First-principles data

We ran HSE on Pt2CuAl3 (space group P-3m1, trigonal) and found that its E_f is -0.90 eV per atom.
When Be2Al2Si2P3N3 (space group P1) is calculated with GGA-PBEsol (remark: doubtful), the n_∞ (orientational average) is 2.991.
When InGaBP3 (space group P6_3mc, hexagonal) (under biaxial strain of -3% in the (0001) plane, other dimensions fixed) is calculated with GGA-PBEsol, the wavenumber of the lowest-lying optical phonon at the Brillouin zone centre (negative if imaginary) is 33.86 cm^-1.
We ran DFT-LDA on Zr3Co4Ge4 (space group Immm, orthorhombic) (under biaxial strain of -2.4% in the (001) plane, other dimensions fixed) and found that its electronic density of states near the Fermi level (within about 0.4 eV) is 0.698 states/eV per atom.
When magnesium selenate (MgSeO4) (space group I-4, tetragonal) is calculated with r²SCAN, the E_f is -1.53 eV per atom. As measured, MgSeO4 (phase not stated) has a formation enthalpy of -968.51 kJ/mol (298 K).
When GeSbAs2 (space group Cm) is calculated with HISS, the calculated band-gap energy is 0.00 eV.
When ordered Sn0.75Ge0.25S0.5Se1.5 (space group P3m1, trigonal) ([1-100] axis strained uniaxially by +1.2%) is calculated with r2SCAN+D3(BJ), the mean atomic volume is 24.7 Å³ per atom.
When antifluorite dilithium oxide (under biaxial strain of +2.4% in the (110) plane, other dimensions fixed) is calculated with GGA-PBEsol, the wavenumber of the lowest-lying optical phonon at the Brillouin zone centre (negative if imaginary) is 383.4 cm^-1, the relative permittivity ε_r (electronic contribution, averaged over directions) is 2.960 and the n_∞ (orientational average) is 1.720. Measurements on unstrained Li2O (Fm-3m) find an electronic permittivity of 2.68 (infrared reflectivity) and a refractive index of 1.644 (at 589 nm, handbook value).
When PbTiF6 (space group Fm-3m, cubic) is calculated with vdW-DF-cx, the mean atomic volume is 20.4 Å³ per atom.
When ordered MgSe0.25Te0.75 (space group I-42m, tetragonal) (under biaxial strain of -0.8% in the (001) plane) is calculated with evGW@r2SCAN, the calculated lowest direct bandgap is 4.032 eV.
When LiGaSSe (space group I2_12_12_1, orthorhombic) (under biaxial strain of -3% in the (010) plane, other dimensions fixed) is calculated with HSE, the calculated lowest direct bandgap is 3.862 eV, the E(ε) − E(0) is 12.76 meV per atom and the ⟨σ_∥⟩ (tension positive) is -3.351 GPa.
When ZrCuSi2 (space group P4/nmm) is calculated with PET-OMat-S (machine-learned potential), the wavenumber of the lowest-lying optical phonon at the Brillouin zone centre (negative if imaginary) is 138.6 cm^-1.
We ran r²SCAN on Zn4Ag3 (space group I4/mmm, tetragonal) and found that its electronic density of states near the Fermi level (within about 0.2 eV) is 0.249 states/eV per atom.
When V2PtSi2 (space group Immm, orthorhombic) is calculated with DFT-LDA, the mean atomic volume is 13.4 Å³ per atom.
When KRbRuO2Cl4 (space group I-4m2, tetragonal) is calculated with MACE-MPA-0 (machine-learned potential), the mean atomic volume is 29.0 Å³ per atom.
When LaGdCo6B4 (space group P6/mmm, hexagonal) is calculated with BEEF-vdW, the mean atomic volume is 11.3 Å³ per atom.